Task: estimate the rVV10 result for WTe3 (Cmcm) (+5.4% shear strain between [001] and [100]).
Answer: calculated band gap 0.0 eV

Q: What does BEEF-vdW give for MgAg2HfSe4 (I-4) (remark: without LO-TO splitting)?
A: The maximum zone-center phonon frequency (no LO-TO splitting) is 252 cm⁻¹.

Task: estimate the PET-OMat-S (machine-learned potential) result for intermetallic SrMgZn₂Ga₂ (P3̄m1).
Answer: E_form -0.3 eV atom⁻¹

Q: What does MACE-MPA-0 (machine-learned potential) give for intermetallic Fe₄MnPd₂Ni (P4/mmm) (remark: without LO-TO splitting)?
A: The maximum zone-center phonon frequency (no LO-TO splitting) is 218 cm⁻¹.

Q: What does MS-B86bl give for intermetallic Ti₄PtGa (I422)?
A: The near-Fermi-level density of states (DOS, window half-width ≈ 0.2 eV) is 1.289 states/eV per atom.

Q: What does hybrid DFT (HSE06) give for the magnesium aluminum selenide Mg₃Al₂Se₆ (R3)?
A: The c33 is 72.22 GPa, the c44 is 16.20 GPa, the Hill-averaged Poisson ratio is 0.290, the longitudinal acoustic velocity (polycrystalline average) is 4.128 km/s, the aggregate shear-wave velocity VS is 2.245 km/s and the θD^el is 250.2 K.

Q: What does MACE-MPA-0 (machine-learned potential) give for the copper mercury indium telluride CuHgInTe₃ (Cm)?
A: The lowest optical phonon frequency at Γ (imaginary shown as negative) is 32.86 cm⁻¹.

Q: What does DFT (r2SCAN) give for the chromium boride Cr₃B₄ (Immm) (-0.8% uniaxial strain parallel to [001])?
A: The near-Fermi-level density of states (DOS, window half-width ≈ 0.2 eV) is 0.611 states/eV per atom, the strain energy is 0.986 meV per atom and the longitudinal stress in uniaxial tension (+) or compression (−) is -4.716 GPa.

Q: What does vdW-DF-cx give for intermetallic Sr₆ZnAl (Pmmm)?
A: The near-Fermi-level density of states (DOS, window half-width ≈ 0.4 eV) is 0.908 states/eV per atom.

Task: estimate the DFT (PBEsol) result for the silver cadmium aluminum selenide AgCd₂AlSe₄ (Fmm2) (remark: doubtful: it relaxed to a cell whose proportions differ from the given one's by over 8%).
Answer: average volume per atom 26 Å3/atom

Q: What does hybrid DFT (HSE06) give for Ba₂TiO₂S₂ (P2₁/m)?
A: The calculated band gap is 3.6 eV.

Q: What does rigid-ion Morse (force field) give for Mg7MnO8 (P4/mmm) (+0.5% uniaxial strain along [110])?
A: The strain energy is 0.181 meV per atom and the longitudinal stress in uniaxial tension (+) or compression (−) is 1.200 GPa.

Task: estimate the DSH result for Li₂HgGeS₂Se₂ (Fmm2) (+2% biaxial strain parallel to (001), zero out-of-plane strain).
Answer: calculated band gap 2.5 eV

Q: What does BEEF-vdW give for Ir4Co5Ni (P4/mmm)?
A: The magnetic moment per atom is 0.8 μ_B/atom.

Task: estimate the DFT (r2SCAN) result for intermetallic Pt₆Mn₅Ru (C2/m) (remark: not the ground state; doubtful).
Answer: magnetic moment per atom 1.7 μ_B/atom

Task: estimate the hybrid DFT (HSE06) result for an atomically thin sheet of C₃NH₅I (at the lattice parameters of C₃NH₅Br).
Answer: thickness d from the bottommost to the topmost atom 4.673 Å and mean bond length between the I site and its 3 nearest neighbours 2.430 Å

Task: estimate the BEEF-vdW result for intermetallic Ti₃WCu₃ (R3m).
Answer: calculated band gap 0.0 eV

Task: estimate the BLYP result for ordered Sn₀.₅Ge₁.₅Pb₅ (R3m) (remark: doubtful: it includes the strain energy of another functional's geometry).
Answer: E_form 0.2 eV atom⁻¹

Q: What does DFT (r2SCAN) give for ordered Rh₅Si₀.₅Ge₂.₅ (Pm)?
A: The average volume per atom is 14 Å3/atom.

Q: What does hybrid DFT (HSE06) give for the barium iridium oxide Ba₆IrO (P3̄1m)?
A: The calculated band gap is 0.0 eV.

Q: What does r²SCAN+rVV10 give for Pt2TaTe6 (C2/m)?
A: The mean bond length between the Pt site and its 6 nearest neighbours is 2.712 Å.

Q: What does DFT (r2SCAN) give for the cobalt palladium silicide CoPd₅Si₃ (I4̄m2)?
A: The average volume per atom is 15 Å3/atom.

Task: estimate the hybrid DFT (HSE06) result for the tantalum indium tin carbide Ta₄InSnC₂ (P6̄m2) (remark: without LO-TO splitting).
Answer: maximum zone-center phonon frequency (no LO-TO splitting) 682 cm⁻¹

Q: What does DFT (PBEsol) give for the scandium indium germanide Sc₄In₃Ge (Pmm2)?
A: The E_form is -0.5 eV atom⁻¹.

Task: estimate the BEEF-vdW result for Y5Si2O12 (C2/m).
Answer: near-Fermi-level density of states (DOS, window half-width ≈ 0.4 eV) 0.555 states/eV per atom

Q: What does r²SCAN+rVV10 give for orthorhombic Cr₂B (biaxial ε∥ = +3.6%, (001) plane)?
A: The near-Fermi-level density of states (DOS, window half-width ≈ 0.4 eV) is 0.795 states/eV per atom.

Q: What does r²SCAN+rVV10 give for the vanadium chromium boride VCrB₄ (Pmma)?
A: The E_form is -0.6 eV atom⁻¹.

Q: What does GW (G₀W₀@r²SCAN) give for 2H-YCuO₂ (biaxial ε∥ = -4.5%, (0001) plane)?
A: The threshold energy for strong absorption (10 per micrometer) is 3.739 eV, the reflectivity at 589 nm is 14.11 %, the 589 nm refractive index is 2.203, the extinction coefficient κ (λ = 589 nm) is 0.000, the 193 nm refractive index is 1.767 and the extinction coefficient κ (λ = 193 nm) is 0.385.

Task: estimate the GLLB-SC result for the barium zirconium oxide BaZrO₃ (I4/mcm) (under +6.75% shear between [110] and [001]).
Answer: calculated minimum direct energy gap 5.850 eV
In the lab, unstrained BaZrO3 (cubic perovskite, Pm-3m) shows a smallest direct gap of 4.89 eV (UV-visible transmittance).

Task: estimate the DFT (PBEsol) result for Ba2Mn2Rh2As3P (C2).
Answer: near-Fermi-level density of states (DOS, window half-width ≈ 0.2 eV) 0.574 states/eV per atom

Task: estimate the GFN1-xTB (tight binding) result for Sn3GeSi8 (Cm) (-2.25% uniaxial strain along [001]).
Answer: average volume per atom 26 Å3/atom

Task: estimate the DFT (PBEsol) result for LaMn₂Ge₂N (Cmmm).
Answer: magnetic moment per atom 0.0 μ_B/atom